{"compound": "Nb2SC MAX phase", "space_group": "P63/mmc", "system": "(11-20) surface, 4.9 Å film", "method": "PBEsol", "surface energy σ [J/m²]": 2.10}
{"compound": "Al3NAs2", "space_group": "I-4m2", "system": "Si substituting for As, 1 in 10", "method": "r2SCAN0", "computed energy gap between occupied and unoccupied states [eV]": 0.000}
{"compound": "TaNb2P3", "space_group": "P-6m2", "method": "r²SCAN", "mean density of states in a window of roughly ±0.4 eV centred on EF [states/eV per atom]": 0.231}
{"compound": "GeS7SeSn3", "space_group": "P3m1, #156", "method": "PET-OMAD-S+D3(BJ) (machine-learned potential)", "average volume per atom [Å³ per atom]": 20.6}
{"compound": "Co3NiSi8", "space_group": "Cmmm, #65", "system": "neutral H interstitial defect (H_i), relative to the pure elements, supercell of 24 atoms", "method": "LDA", "formation energy [eV]": 0.70}
{"compound": "RuNiSi2", "space_group": "P21", "method": "PET-OMat-S (machine-learned potential)", "enthalpy of formation [eV/atom]": -0.59}
{"compound": "ZnSnO3", "space_group": "C2/m", "system": "(100) surface, 18.9 Å film", "method": "LAK", "ionization potential [eV]": 6.37}
{"compound": "bcc Fe", "lab value": "volume 11.78 Å³/atom (298 K, diffraction)", "method": "r²SCAN", "remark": "doubtful", "average volume per atom [Å³ per atom]": 11.8}
{"compound": "AsLiMnO4", "space_group": "I-4, #82", "method": "PBE", "remark": "without LO-TO splitting", "maximum zone-center phonon frequency (no LO-TO splitting) [cm⁻¹]": 750}
{"compound": "FNiV", "space_group": "R3m, #160", "method": "PET-OMAD-S (machine-learned potential)", "remark": "without LO-TO splitting", "maximum zone-center phonon frequency (no LO-TO splitting) [cm⁻¹]": 541}
{"compound": "Se6SnTa2", "space_group": "C2/m, #12", "method": "PBE+D3(BJ)", "enthalpy of formation [eV/atom]": -0.61}
{"compound": "Ga2Al2As3Sb", "space_group": "R3m", "system": "neutral Al vacancy (next to 1 As and 3 Sb), 32-atom cell", "method": "PBEsol", "remark": "doubtful", "total spin magnetic moment of the cell [μ_B]": 0.155, "highest spin moment of any atom [μ_B]": 0.058}
{"compound": "ITl", "system": "(110) thin film, ~15 Å thick, outermost Tl replaced by In", "method": "WC", "ionization potential [eV]": 5.05}
{"compound": "chalcopyrite CuInSe2", "system": "(110) slab, 4.2 Å thick film", "method": "PET-OMat-S (machine-learned potential)", "surface energy σ [J/m²]": 0.28}
{"compound": "Ag2CuSn", "space_group": "P21/m", "system": "(010) surface, 9.1 Å film", "method": "RPBE", "remark": "doubtful: it includes the strain energy of another functional's geometry", "surface energy σ [J/m²]": 0.52}
{"compound": "Al2NbNi", "space_group": "I-4m2, #119", "method": "r²SCAN", "mean density of states in a window of roughly ±0.4 eV centred on EF [states/eV per atom]": 0.786}
{"compound": "rock-salt HfN", "space_group": "Fm-3m", "system": "(110) surface, 12.7 Å film", "lab value": "HfN (Fm-3m): work function 3.7 eV", "method": "PBEsol", "work function φ [eV]": 3.70}
{"compound": "NbS2", "system": "isolated sheet", "method": "LDA", "mean density of states in a window of roughly ±0.4 eV centred on EF [states/eV per atom]": 0.695}
{"compound": "Al7Ga", "space_group": "R-3m, #166", "method": "PET-MAD-S 1.6 (machine-learned potential)", "enthalpy of formation [eV/atom]": 0.02}
{"compound": "Ge4S2SeTe", "space_group": "Pm, #6", "system": "neutral missing Ge atom (V_Ge) (site 1 of 4), relative to the pure elements, supercell of 32 atoms", "method": "r2SCAN+rVV10", "remark": "doubtful: it includes the strain energy of another functional's geometry", "formation energy [eV]": 1.12}
{"compound": "Al3InN6Sc2", "space_group": "Amm2, #38", "method": "revPBE", "computed maximum bandgap in the neighbourhood of the Fermi energy [eV]": 0.666, "computed energy gap between occupied and unoccupied states [eV]": 0.666}
{"compound": "AgCa3", "space_group": "Pm-3m, #221", "method": "PBE", "intraband plasma frequency ωp (isotropic average) [eV]": 3.042, "direction-averaged resistivity scaling figure of merit (ρ0λ) [10⁻¹⁶ Ω m²]": 22.46}
{"compound": "MnP-type ZrTe", "space_group": "Pnma", "system": "(010) surface, 5.6 Å film", "method": "PBEsol", "mean density of states in a window of roughly ±0.2 eV centred on EF [states/eV per atom]": 0.942}
{"compound": "In3Li", "space_group": "Pm-3m, #221", "method": "PBEsol", "remark": "doubtful", "mean density of states in a window of roughly ±0.4 eV centred on EF [states/eV per atom]": 0.358}